Simulation summary

According to DFT (r2SCAN), monoclinic barium strontium copper telluride (BaSrCu₄Te₄) [P2₁/m] has a formation enthalpy of -0.8 eV per atom. At the DFT (r2SCAN) level, orthorhombic sodium tungsten oxide (Na₂WO₄) [Fddd] shows a formation enthalpy of -2.3 eV per atom. In experiments on Na2WO4 (Fd-3m), the formation enthalpy is -1543.9 kJ/mol. At the DFT (r2SCAN) level, tetragonal lithium beryllium gallium arsenide (LiBeGaAs₂) [P4̄m2] shows a formation enthalpy of -0.5 eV per atom. At the DFT (PBEsol) level, beta-WSnO₄ shows a formation enthalpy of -1.9 eV per atom. As measured, WSnO4 (phase not stated) has a formation enthalpy of -1163 kJ/mol (298 K). At the r2SCAN+rVV10 level, triclinic Zr₄HfSc₇Sr₄AsS₂₃ [P1] shows a formation enthalpy of -2.1 eV per atom. At the r2SCAN+rVV10 level, orthorhombic GaBe₂Hg₂CuTe₆ [P222₁] shows a formation enthalpy of -0.3 eV per atom. According to DFT (r2SCAN), orthorhombic manganese aluminum boride (Mn₄AlB₅) [Cmcm] has a formation enthalpy of -0.4 eV per atom. At the r2SCAN+rVV10 level, SnSO4 [Pnma] shows a formation enthalpy of -1.5 eV per atom. Experimentally, it has a formation enthalpy of -887 kJ/mol, or -1.532 eV/atom (298.15 K). According to r2SCAN+rVV10, BaCu2O4 [P4/mnc] has a formation enthalpy of -1.4 eV per atom. According to DFT (PBEsol), monoclinic Hf₈YNaC₂N₈ [P2/m] has a formation enthalpy of -1.6 eV per atom. At the DFT (r2SCAN) level, orthorhombic thulium telluride (TmTe₂) [Pnnm] shows a formation enthalpy of -1.3 eV per atom. According to DFT (r2SCAN), orthorhombic intermetallic LaCo₂Al [Pmma] has a formation enthalpy of -0.2 eV per atom. At the DFT (r2SCAN) level, orthorhombic intermetallic TiRu₄Al₅ [Cmmm] shows a formation enthalpy of -0.8 eV per atom. According to DFT (r2SCAN), monoclinic ordered In₀.₈Al₀.₂N [P2₁] has a formation enthalpy of -0.4 eV per atom. At the DFT (r2SCAN) level, CaCr2O4 [Pnma] shows a formation enthalpy of -2.7 eV per atom. Experimentally, CaCr2O4 (Pnma) has a formation enthalpy of -1830 kJ/mol (298 K, thermochemical tables). At the DFT (r2SCAN) level, monoclinic barium strontium germanide (Ba₃Sr₄Ge₁₃) [P2₁/m] shows a formation enthalpy of -0.6 eV per atom. According to r2SCAN+U+rVV10, Cu5GaRuV6O23 [P21] has a formation enthalpy of -1.7 eV per atom. According to DFT (r2SCAN), NbNi5Cu2Te2 [I4/mmm] has a formation enthalpy of -0.1 eV per atom. At the DFT (r2SCAN) level, triclinic VSi₂O₆ [P1̄] shows a formation enthalpy of -2.8 eV per atom. According to r2SCAN+rVV10, orthorhombic Be₂Cu₃B₃Te₈ [P222₁] has a formation enthalpy of 0.0 eV per atom. At the DFT (r2SCAN) level, orthorhombic Be₂BPN₄ [C222₁] shows a formation enthalpy of -1.1 eV per atom. At the r2SCAN+rVV10 level, orthorhombic KLiSr₂O₂F₄ [Cmc2₁] shows a formation enthalpy of -3.0 eV per atom. At the DFT (r2SCAN) level, triclinic potassium lithium lead oxide (K₇LiPb₈O₁₂) [P1] shows a formation enthalpy of -1.4 eV per atom. According to DFT (r2SCAN), tetragonal lithium silver gold fluoride (Li₈Ag₃₂AuF₃₉) [P4] has a formation enthalpy of -1.5 eV per atom.